compound & space group & measured & functional & remark & energy of formation [eV/atom] \\
\hline
NiFeO3 & R32 & - & DFT-PBEsol & doubtful: it includes the strain energy of another functional's geometry & -1.11 \\
ScInN$_{2}$ & Imma & - & SevenNet-l3i5+D3(BJ) (machine-learned potential) & - & -0.96 \\
AgCu5Al6 & Pmmm & - & DFT-PBE & - & -0.13 \\
Cs$_{3}$LuBr$_{6}$ & Fm-3m & - & DFT-PBEsol & - & -1.94 \\
Sn$_{3}$Pb$_{3}$C$_{4}$Ge$_{2}$ & P3m1 & - & PET-MAD-S 1.6 (machine-learned potential) & doubtful: it includes the strain energy of another functional's geometry & 0.96 \\
MgSnAl$_{4}$O$_{8}$ & F-43m & - & DFT-PBE & - & -2.57 \\
ZrTe$_{2}$ & P6$_{3}$/mmc & ZrTe2 (P-3m1): formation enthalpy -294.1 kJ/mol (powder, 298.15 K, fluorine combustion calorimetry) & PBE+D3(BJ) & - & -0.77 \\
MgOsP2 & R3m & - & DFT (LDA) & doubtful: it includes the strain energy of another functional's geometry & 0.05 \\
Ti$_{3}$MoCo$_{8}$ & R3m & - & PET-OMat-S (machine-learned potential) & - & -0.21 \\
TaNbCo$_{4}$ & F-43m & - & DFT-PBE & - & -0.19 \\
Sn$_{2}$SbTaO$_{6}$ & I4/m & - & DFT-PBEsol & doubtful: it includes the strain energy of another functional's geometry & -1.68 \\
MgAu$_{2}$SnSe$_{4}$ & C2/m & - & DFT-PBEsol & doubtful: it includes the strain energy of another functional's geometry & -0.33 \\